First-principles data

Formula & Symmetry & Case & Theory & Remark & Result & experiment \\
\hline
SnGeBi$_4$Se$_8$ & - & sheet, -1.2% in-plane biaxial strain & HSE06 & - & computed smallest valence-to-conduction band gap at the same k-point 0.613 eV & - \\
InGa3S4 & P3m1 & - & rVV10 & - & elastic stiffness c13 13.14 GPa; elastic stiffness c33 40.03 GPa; elastic stiffness c44 10.53 GPa; polycrystalline Poisson's ratio ν (Hill average) 0.258 & - \\
Ba$_2$HfMnO$_6$ & P4/mmm & - & rSCAN & not the ground state & net magnetization 0.32 μB per atom & - \\
Mg2Sc2AlGaO8 & Pm & -0.8% uniaxial strain along [100] & LDA & - & atomic volume 10.7 Å^3/atom & - \\
PtNiGe2 & P21/c & -2.4% uniaxial strain along [001] & PBEsol & - & atomic volume 14.6 Å^3/atom & - \\
valentinite (Sb$_2$O$_3$) & - & biaxially strained by +1.5% in the (001) plane & PBEsol & - & longest center-to-vertex distance in the Sb coordination polyhedron 2.065 Å; strain component in the direction normal to (001) -0.198 % & - \\
MoSn$_3$S$_8$ & R$\bar{3}$m & biaxially strained by +2.4% in the (0001) plane & r2SCAN+rVV10 & - & density of electronic states g(E) within roughly 0.4 eV on either side of the Fermi level 0.451 states/eV per atom & - \\
NiFe & R$\bar{3}$m & - & MACE-MPA-0 (machine-learned potential) & - & ΔH$_f$ 0.02 eV per atom & - \\
Ta & Im-3m & at 4 GPa & r²SCAN & - & atomic volume 17.8 Å^3/atom & Ta (Im-3m) at ambient pressure: volume 18.01 Å³/atom (diffraction) \\
HfVO$_4$ & Cmmm & uniaxial strain ∥ [100]: +1.6%, transverse dimensions constant & PBEsol & - & density of electronic states g(E) within roughly 0.2 eV on either side of the Fermi level 0.600 states/eV per atom; spin polarization near E$_F$ 100 %; maximum atom-resolved spin moment 1.026 Bohr magnetons; uniaxial normal stress (compression negative) 6.833 GPa & - \\
Te$_2$Ta$_2$S$_9$ & Fdd2 & - & r²SCAN & - & electron effective mass 1.28 m_0 & - \\
Cu$_2$ZnSnO$_4$ & P$\bar{3}$m1 & - & SevenNet-l3i5 (machine-learned potential) & - & lowest Γ-point phonon frequency excluding acoustic modes (imaginary reported as negative) 32.89 cm⁻¹ & - \\
hexagonal NbB$_2$ & - & biaxially strained by -1.2% in the (0001) plane & PBEsol & - & density of electronic states g(E) within roughly 0.2 eV on either side of the Fermi level 0.334 states/eV per atom; average band velocity magnitude at E$_F$ 8.482 10⁵ m/s; strain energy per atom 4.906 meV atom⁻¹; mean biaxial stress (tension positive) -7.254 GPa & - \\
SnSiO$_4$ & C222$_1$ & - & PBE+D3(BJ) & doubtful: it includes the strain energy of another functional's geometry & ΔH$_f$ -2.08 eV per atom & - \\
BaSrZr2O6 & Amm2 & - & PBEsol & - & polycrystalline shear modulus in the Voigt-Reuss-Hill approximation 85.89 GPa; modulus of elasticity (Hill average) 216.2 GPa; polycrystalline Poisson's ratio ν (Hill average) 0.258; longitudinal sound speed in the polycrystalline material 6.708 km/s; transverse sound velocity v$_t$ of the polycrystalline aggregate 3.829 km/s & - \\
cubic perovskite NaTaO$_3$ & - & +3% (001) biaxial strain, out-of-plane dimension fixed & LDA & - & strain energy per atom 34.76 meV atom⁻¹; mean biaxial stress (tension positive) 14.54 GPa & - \\
Na2NbNO6 & R32 & - & MACE-MPA-0+D3(BJ) (machine-learned potential) & - & elastic stiffness c11 5.50 GPa; elastic stiffness c12 80.53 GPa; elastic stiffness c13 21.33 GPa; elastic stiffness c33 54.97 GPa; elastic stiffness c44 -71.72 GPa & - \\
wurtzite BeSe & P63mc & - & PBE+D3 & - & atomic volume 17.2 Å^3/atom & - \\
L12-ordered Fe$_3$Pd & - & - & PBEsol & - & density of electronic states g(E) within roughly 0.2 eV on either side of the Fermi level 1.073 states/eV per atom; average band velocity magnitude at E$_F$ 3.234 10⁵ m/s; spin polarization near E$_F$ -69.70 %; maximum atom-resolved spin moment 2.732 Bohr magnetons & - \\
VSn$_2$S$_6$ & - & sheet & LDA & - & density of electronic states g(E) within roughly 0.2 eV on either side of the Fermi level 0.467 states/eV per atom; spin polarization near E$_F$ 61.00 %; maximum atom-resolved spin moment 0.708 Bohr magnetons & - \\
LuPb$_2$SbO$_6$ & P4/mmm & - & AM05 & doubtful: the gap is so narrow that the bands may be inverted & electron effective mass 0.39 m_0 & - \\
K$_4$CuAlF$_8$ & C2/m & -3% (001) biaxial strain, out-of-plane dimension fixed & PET-OMat-S (machine-learned potential) & - & strain energy per atom 9.952 meV atom⁻¹; mean biaxial stress (tension positive) -3.558 GPa & - \\
InGaAlAs$_3$ & Imm2 & uniaxially strained by -1% along [010] & HSE06@PBE & - & computed smallest valence-to-conduction band gap at the same k-point 0.938 eV & - \\
Al$_4$TeSe$_2$S & P3m1 & biaxially strained by +1.5% in the (0001) plane & PBE0 & - & computed smallest valence-to-conduction band gap at the same k-point 2.817 eV & - \\